DFT results

Crystal, Space group, Case, Theory, Remark, Result, observed
rhombohedral Rb3CrO3F3, "R3, No. 146", on the lattice of Rb3MoO3F3, HISS, -, softest optical mode frequency at q = 0 (negative if unstable) 62.71 cm-1, -
orthorhombic Si2CGe, "Fmm2, No. 42", -, r²SCAN, -, softest optical mode frequency at q = 0 (negative if unstable) 162.3 cm-1, -
trigonal GeSi5C2, "P3m1, No. 156", -, LDA, -, softest optical mode frequency at q = 0 (negative if unstable) 77.57 cm-1, -
TiCuAl2, I-4m2, -, GAM, -, softest optical mode frequency at q = 0 (negative if unstable) 198.9 cm-1, -
Ba2ZrSnN4, I-4, -, GGA-PBEsol, -, softest optical mode frequency at q = 0 (negative if unstable) 97.38 cm-1; mean high-frequency relative permittivity 6.644; n_∞ (orientational average) 2.578; extraordinary minus ordinary refractive index -0.174, -
trigonal Sc2CH2, "P-3m1, No. 164", -0.5% biaxial strain in the (0001) plane, GGA-PBEsol, -, softest optical mode frequency at q = 0 (negative if unstable) 222.7 cm-1, -
trigonal CsCdTlCl6, "P312, No. 149", +0.75% biaxial strain in the (0001) plane, r²SCAN, -, softest optical mode frequency at q = 0 (negative if unstable) 43.39 cm-1; mean high-frequency relative permittivity 2.759; n_∞ (orientational average) 1.661, -
monoclinic Cu2ZrTe3, "C2/m, No. 12", at 2 GPa, r²SCAN, -, softest optical mode frequency at q = 0 (negative if unstable) 43.14 cm-1, -
Zn3Ga2, P-3m1, -, PET-OMat-S (machine-learned potential), -, softest optical mode frequency at q = 0 (negative if unstable) 53.28 cm-1, -
hexagonal K2AuCuTe2, "P-6m2, No. 187", -, MACE-MPA-0 (machine-learned potential), -, softest optical mode frequency at q = 0 (negative if unstable) 26.74 cm-1, -
cubic Pd3Rh, "Pm-3m, No. 221", on the lattice of Pd3Ag, r²SCAN, -, softest optical mode frequency at q = 0 (negative if unstable) 137.6 cm-1; electron-phonon coupling constant λ 0.439; electronic mean free path at T = 300 K 5.257 nm, -
hexagonal InLuZn, "P-62m, No. 189", -, rev-vdW-DF2, "doubtful: the pseudopotential, basis or grid may have caused an error", softest optical mode frequency at q = 0 (negative if unstable) -66.86 cm-1, -
rhombohedral ZnHfO3, "R3c, No. 161", on the lattice of ZnGeO3, GGA-PBEsol, -, softest optical mode frequency at q = 0 (negative if unstable) 126.7 cm-1; mean high-frequency relative permittivity 4.841; n_∞ (orientational average) 2.200; extraordinary minus ordinary refractive index -0.088, -
rhombohedral aluminum monotelluride (AlTe), "R3m, No. 160", at 8 GPa, rev-vdW-DF2, -, softest optical mode frequency at q = 0 (negative if unstable) 52.82 cm-1; average κ_L at 300 K 7.980 W/m-K; lattice thermal conductivity in the c direction at 300 K 7.517 W/m-K; mean κ_lat of the monoisotopic crystal at T = 300 K 8.237 W/m-K, -
orthorhombic SnSi9, "Imm2, No. 44", -, PET-OMAD-S (machine-learned potential), -, softest optical mode frequency at q = 0 (negative if unstable) 65.99 cm-1; average κ_L at 300 K 26.00 W/m-K; mean κ_lat of the monoisotopic crystal at T = 300 K 27.35 W/m-K, -
hexagonal diamond silicon, "P63/mmc, No. 194", -, modified Tersoff (force field), -, softest optical mode frequency at q = 0 (negative if unstable) 184.1 cm-1, -
monoclinic Pb4STe3, "C2/m, No. 12", "+1.5% uniaxial strain along [010], other dimensions held", GGA-PBEsol, -, softest optical mode frequency at q = 0 (negative if unstable) 14.87 cm-1, -
BeHg7SSe7, P3m1, -, r²SCAN, -, softest optical mode frequency at q = 0 (negative if unstable) 13.01 cm-1, -
tetragonal K2Na2OSe, "P4mm, No. 99", -0.8% biaxial strain in the (100) plane, r²SCAN, -, softest optical mode frequency at q = 0 (negative if unstable) -34.32 cm-1; mean high-frequency relative permittivity 3.369; n_∞ (orientational average) 1.835, -
tetragonal ZnInSn, "P4/nmm, No. 129", -, PET-OMAD-S (machine-learned potential), -, softest optical mode frequency at q = 0 (negative if unstable) 24.60 cm-1, -
rhombohedral Sn5SeTe4, "R-3m, No. 166", -, SevenNet-0 (machine-learned potential), -, softest optical mode frequency at q = 0 (negative if unstable) -32.67 cm-1, -
hexagonal Cu6AuAl, "P-6m2, No. 187", -, GGA-PBEsol, -, softest optical mode frequency at q = 0 (negative if unstable) 83.15 cm-1; 300 K lattice-scattering resistivity in the basal plane 5.655 μΩ-cm; phonon-limited electrical resistivity ρ_c at 300 K 3.866 μΩ-cm; electron-phonon coupling constant λ 0.188; electronic mean free path at T = 300 K 21.91 nm, -
La2PtPdP2, P-6m2, "+2% biaxial strain in the (0001) plane, other dimensions held", HSE, -, softest optical mode frequency at q = 0 (negative if unstable) 68.41 cm-1, -
Cd2Zn3S3Te2, R3m, -, r²SCAN, -, softest optical mode frequency at q = 0 (negative if unstable) 25.75 cm-1; average κ_L at 300 K 3.319 W/m-K; κ_L perpendicular to c at 300 K 3.889 W/m-K; mean κ_lat of the monoisotopic crystal at T = 300 K 3.377 W/m-K, -
rhombohedral In4GaP3Sb2, "R3m, No. 160", at 4 GPa, MACE-MPA-0 (machine-learned potential), -, softest optical mode frequency at q = 0 (negative if unstable) 25.38 cm-1, -
orthorhombic SnSi3, "Pmmn, No. 59", -0.75% biaxial strain in the (010) plane, GFN1-xTB (tight binding), -, softest optical mode frequency at q = 0 (negative if unstable) 56.80 cm-1, -
K5NCl2, R-3m, -, GGA-PBEsol, -, softest optical mode frequency at q = 0 (negative if unstable) 59.51 cm-1, -
monoclinic CsKO2Cl, "Cm, No. 8", on the lattice of CsRbO2Cl, r²SCAN, -, softest optical mode frequency at q = 0 (negative if unstable) 43.16 cm-1, -
beta-lead dioxide, "P42/mnm, No. 136", -, vdW-DF3-opt2, -, softest optical mode frequency at q = 0 (negative if unstable) -45.78 cm-1, -
tetragonal lithium thiogallate (LiGaS2), "P-4m2, No. 115", -, PET-MAD-S 1.6+D3(BJ) (machine-learned potential), -, softest optical mode frequency at q = 0 (negative if unstable) 121.0 cm-1; average κ_L at 300 K 30.20 W/m-K; κ_L perpendicular to c at 300 K 37.59 W/m-K; lattice thermal conductivity in the c direction at 300 K 15.42 W/m-K; mean κ_lat of the monoisotopic crystal at T = 300 K 31.42 W/m-K, "LiGaS2 (Pna21): thermal conductivity 10.06 W/(m K) (along c, 296.6 K, laser flash)"
tetragonal SrMnGe, "P4/nmm, No. 129", "+2% uniaxial strain along [001], other dimensions held", GGA-PBEsol, -, softest optical mode frequency at q = 0 (negative if unstable) 80.67 cm-1, -
SrCa2TeO6, R-3, -, optPBE-vdW, -, softest optical mode frequency at q = 0 (negative if unstable) 139.5 cm-1, -